At the PBE+U level, GdNiGeSi2 in P2/m shows a maximum local spin moment of 6.900 μ_B.

At the GGA-PBEsol level, Li<sub>2</sub>MnSiO<sub>4</sub> (lithium manganese orthosilicate) in Fmm2 ((100) biaxial strain, ε = +0.5%) shows a maximum local spin moment of 4.338 μ_B, a strain energy of 0.169 meV per atom and a mean in-plane normal stress in the tension-positive convention of 0.883 GPa.

According to mBJ, Na3MnCPO7 in P21/m (+0.8% uniaxial strain along [010]) has a maximum local spin moment of 4.594 μ_B.

According to GGA-PBE, MnTiO<sub>3</sub> (manganese(II) titanate) in R3c ((0001) biaxial strain, ε = +3%) has a maximum local spin moment of 4.349 μ_B, a strain energy of 17.20 meV per atom and a mean in-plane normal stress in the tension-positive convention of 8.555 GPa. In the lab, unstrained MnTiO3 (R3c) shows an ordered moment of 3.9 μB (for Mn, at 2 K, by neutron diffraction).

According to HSEsol, LaTiAl<sub>2</sub>O<sub>6</sub> in I-42m (under 1.5 GPa pressure) has a maximum local spin moment of 0.747 μ_B.

According to PBE+U, Ca<sub>8</sub>VGe<sub>2</sub>O<sub>14</sub> in C2 has a maximum local spin moment of 0.960 μ_B.

At the r²SCAN level, CaNi<sub>2</sub>SnO<sub>6</sub> in Amm2 shows a maximum local spin moment of 0.990 μ_B.

According to PBE+U, Cr<sub>2</sub>SnO<sub>6</sub> in Aea2 has a maximum local spin moment of 2.330 μ_B.

According to GGA-PBE, EuAl<sub>2</sub>Si<sub>2</sub> in P-3m1 (+1% [0001] uniaxial strain) has a maximum local spin moment of 6.505 μ_B, a strain energy of 0.462 meV per atom and an applied uniaxial stress (σ > 0 for tension) of 0.830 GPa.

According to PBE+U, Ni<sub>7</sub>SnO<sub>12</sub> in R-3 has a maximum local spin moment of 1.760 μ_B.

At the RPBE level, Ni4TiGeO8 in F-43m (remark: not the ground state) shows a maximum local spin moment of 1.558 μ_B.

According to rSCAN, LiFeAsO<sub>4</sub> (lithium iron arsenate) in Pnma (cell parameters taken from LiFePO<sub>4</sub>) has a maximum local spin moment of 3.647 μ_B.

At the DFT-LDA level, MnSe (manganese(II) selenide) in P6<sub>3</sub>/mmc (cell parameters taken from MnTe) shows a maximum local spin moment of 4.105 μ_B.

At the PBE+U level, KNa<sub>7</sub>Mn<sub>2</sub>O<sub>6</sub> in C2/m shows a maximum local spin moment of 4.440 μ_B.

At the GGA-PBE level, La<sub>2</sub>FeCu<sub>6</sub>Cd<sub>3</sub> in P2/m shows a maximum local spin moment of 2.650 μ_B.

According to PBE+U, HfVO4 in Cmmm (+1.6% uniaxial strain along [100]) has a maximum local spin moment of 1.033 μ_B.